{"formula": "ordered Ge0.5Si0.5O2", "sg": "No. 65", "case": "+1% strain applied along the [100] axis", "xc": "PBEsol", "energy relative to the unstrained cell [meV/atom]": 1.143, "uniaxial stress, positive in tension [GPa]": 4.709}
{"formula": "In2GaSbAs2", "sg": "No. 156", "case": "+0.8% strain applied along the [0001] axis", "xc": "PBEsol", "computed band gap [eV]": 0.0}
{"formula": "MnFe2NiB2", "sg": "No. 42", "xc": "r2SCAN", "net moment [μB per atom]": 1.2}
{"formula": "ScInN2", "sg": "R-3m", "xc": "r2SCAN+rVV10", "mean electron mass [electron masses]": 0.72}
{"formula": "SnS2", "sg": "No. 122", "xc": "PBE+D3", "energy relative to the Fd-3m structure [meV/atom]": 76.46}
{"formula": "TiCoNi2Al2", "sg": "No. 38", "case": "+0.8% strain applied along the [010] axis", "xc": "LDA", "computed band gap [eV]": 0.0}
{"formula": "K2AuAs", "sg": "No. 63", "case": "biaxially strained by +2% in the (001) plane", "xc": "PBEsol", "mean electron mass [electron masses]": 0.26}
{"formula": "ScGe2SbSe5", "sg": "No. 156", "xc": "HSE06", "computed smallest direct gap [eV]": 0.982}
{"formula": "NiFe", "sg": "No. 166", "case": "-2% strain applied along the [11-20] axis", "experimental value": "unstrained Fe0.5Ni0.5 (alloy, Fm-3m): saturation moment per atom 1.65 μB (magnetisation)", "xc": "PBE", "net moment [μB per atom]": 1.5}
{"formula": "Be12Pt", "sg": "No. 139", "xc": "PBE", "lowest optical phonon at the zone centre (negative if imaginary) [cm⁻¹]": 104.5}
{"formula": "ZnSiO3", "sg": "No. 155", "experimental value": "ZnSiO3 (C2/c): volume 11.05 Å³/atom (diffraction)", "xc": "PBEsol", "volume [Å³ per atom]": 9}
{"formula": "InGaAsBi", "sg": "No. 25", "case": "biaxially strained by +1.2% in the (100) plane", "xc": "PBE", "lattice constant a [Å]": 4.360, "lattice constant b [Å]": 4.527, "lattice constant c [Å]": 6.459, "density [g/cm³]": 6.100, "mean distance to the nearest neighbour [Å]": 2.669, "shortest distance from As to its first shell of neighbours [Å]": 2.585}